| Formula | Space group | Case | Theory | Remark | Result | experiment |
|---|---|---|---|---|---|---|
| CaLaSbTe | R3m, #160 | - | DFT (r2SCAN) | - | harmonic mean of the directional hole effective masses 0.531 m0 | - |
| Pd₂Au | C2/c, #15 | - | DFT-PBEsol | - | λep 0.348; electronic MFP λe (T = 300 K) 8.666 nm | - |
| Be₂Cd₃Te₅ | I-4m2, #119 | - | DFT (r2SCAN) | without LO-TO splitting | maximum zone-center phonon frequency (no LO-TO splitting) 441 1/cm | - |
| Ta₂Al | Fmmm, #69 | - | BLYP | - | electronic density of states near the Fermi level (within about 0.2 eV) 0.702 states/eV per atom; Fermi velocity averaged over the Fermi surface 4.422 10⁵ m/s; isotropically averaged Drude plasma energy 5.372 eV; ρ0λ averaged over transport directions 10.00 10⁻¹⁶ Ω m² | - |
| Hg6S2Te3Se | P1 | - | PET-MAD-S 1.6 (machine-learned potential) | - | Hill-averaged shear modulus GH 13.52 GPa; Young's modulus (Voigt–Reuss–Hill average) 36.81 GPa; highest zone-center phonon frequency of the computed cell 244.0 1/cm; excess enthalpy over a mechanical mixture of Cc Hg₃SSe₂ and Cc Hg₃STe₂ 3.155 meV per atom; Poisson's ratio from the Hill-averaged bulk and shear moduli 0.362; longitudinal wave velocity of the polycrystalline aggregate 2.851 km s⁻¹ | - |
| ZrCdIn₂ | P4/mmm, #123 | - | DFT-PBEsol | - | compression modulus 91 GPa | - |
| Al₄PAs₃ | I-42m, #121 | - | DFT-PBEsol | - | calculated Eg 1.24 eV | - |
| orthorhombic copper germanate | - | - | r2SCAN+D3(BJ) | not the ground state; doubtful | lowest zone-center optical phonon frequency (negative if imaginary) 54.94 1/cm | - |
| ZnZrF6 | R-3 | - | DFT (r2SCAN) | - | D_calc 3.784 g/cm³; mean nearest-neighbour distance 2.016 Å; lattice parameter a 5.416 Å; unit-cell parameter c 14.02 Å; mean bond length between the Zr site and its 6 nearest neighbours 2.016 Å | - |
| Sc₂O₂Se | P-3m1, #164 | - | DFT-PBEsol | - | harmonic mean of the directional hole effective masses 0.452 m0; Hill-averaged shear modulus GH 74.37 GPa; Young's modulus (Voigt–Reuss–Hill average) 189.0 GPa; elastic tensor component C11 223.9 GPa; elastic tensor component C12 96.67 GPa | - |
| SrAg2Al2 | I4/mmm | - | DFT-PBEsol | - | lowest zone-center optical phonon frequency (negative if imaginary) 41.24 1/cm; phonon contribution to the basal-plane electrical resistivity at 300 K 25.80 μΩ-cm; phonon resistivity ρph parallel to c at T = 300 K 21.54 μΩ-cm; λep 0.638; electronic MFP λe (T = 300 K) 5.242 nm | - |
| Ba₄CoCuO₆ | C2/m, #12 | - | DFT (r2SCAN) | - | D_calc 6.094 g/cm³; mean nearest-neighbour distance 2.117 Å; lattice parameter a 5.744 Å; lattice constant b 12.80 Å; unit-cell parameter c 5.752 Å; angle between the a and c axes of the conventional cell 98.23 degrees | - |
| Ba₂ZrPbO₆ | Fm-3m, #225 | -0.5% [111] uniaxial strain | DFT-PBEsol | - | ε(0) 49.7 | - |
| L10 iron platinum | - | using the RuPt cell parameters | DFT (r2SCAN) | - | electronic density of states near the Fermi level (within about 0.2 eV) 0.596 states/eV per atom; Fermi velocity averaged over the Fermi surface 5.724 10⁵ m/s; electron spin polarization in an energy window around EF -50.28 %; largest on-site spin moment 3.302 μB | FePt (P4/mmm): ordered moment 2.8 μB (for Fe, by neutron diffraction, on a bulk sample) |
| Cu4SSeTe2 | P3m1 | - | HISS+SOC | - | electronic density of states near the Fermi level (within about 0.2 eV) 0.562 states/eV per atom | - |
| WPd₂Ag | P4/mmm, #123 | ε_biax = +1.5% in the (001) plane | EAM (force field) | - | lowest zone-center optical phonon frequency (negative if imaginary) 73.98 1/cm | - |
| hexagonal Mn₃Ge | P6₃/mmc, #194 | - | r2SCAN+rVV10 | - | magnetization M 2.60 Bohr magnetons per atom | Mn3Ge (D0_22, I4/mmm): saturation moment per atom 0.23 μB (298 K, composition Mn3.4Ge) |
| trititanium aluminide | Fmmm, #69 | - | DFT-PBEsol | - | electronic density of states near the Fermi level (within about 0.4 eV) 1.080 states/eV per atom | - |
| cubic cadmium peroxide | Pa-3, #205 | ε_biax = -3.6% in the (110) plane | DFT-PBEsol | - | ε(0) 10.1 | - |
| AlCoB | P4/nmm | - | PET-OMat-S (machine-learned potential) | - | Hill-averaged shear modulus GH 117.2 GPa; Young's modulus (Voigt–Reuss–Hill average) 289.4 GPa; elastic tensor component C11 293.6 GPa; elastic tensor component C12 102.6 GPa; elastic tensor component C13 125.7 GPa; elastic tensor component C33 353.4 GPa | - |
| Al3NP2 | P3m1 | -3% biaxial strain in the (0001) plane, other dimensions held | DFT (r2SCAN) | - | calculated minimum direct band gap 0.466 eV | - |
| KRbS | P4₂/mmc, #131 | - | DFT-PBEsol | - | me* 0.35 m0 | - |
| InGa₅P₅Sb | P3m1, #156 | +2.4% biaxial strain parallel to (0001), zero out-of-plane strain | DFT-PBEsol | - | lowest zone-center optical phonon frequency (negative if imaginary) 36.23 1/cm | - |
| H₂HgNCl | Pmma, #51 | - | DFT (LDA) | without LO-TO splitting | maximum zone-center phonon frequency (no LO-TO splitting) 3116 1/cm | - |
| Rb₂P₂SO₅ | Imm2, #44 | - | HISS | - | calculated minimum direct band gap 6.244 eV | - |
| NiSe2 | P-3m1 | +2.4% biaxial strain in the (0001) plane, other dimensions held | HSE06+D3(BJ) | - | lowest zone-center optical phonon frequency (negative if imaginary) 128.8 1/cm | - |
| MgZn₆O₇ | R3m, #160 | - | DFT (r2SCAN) | doubtful | κL,c(300 K) 26.86 W/(m K) | - |
| Li₅Pt | P4/mmm, #123 | - | PET-OMAD-S (machine-learned potential) | without LO-TO splitting | maximum zone-center phonon frequency (no LO-TO splitting) 452 1/cm | - |
| Pb2HgSn3Se6 | C2/m | -1% uniaxial strain along [010] | hybrid DFT (HSE06) | - | average volume per atom 28.0 Å^3/atom | - |
| SrN₃F | P2₁/m, #11 | - | BEEF-vdW | - | average volume per atom 15.8 Å^3/atom | - |
| ZrNiCu | I4mm, #107 | - | DFT (r2SCAN) | without LO-TO splitting | maximum zone-center phonon frequency (no LO-TO splitting) 239 1/cm | - |
| Cd₂Zn₂SSe₃ | P3m1, #156 | - | r2SCAN+D3(BJ) | - | formation energy from the elements -0.80 eV/atom | - |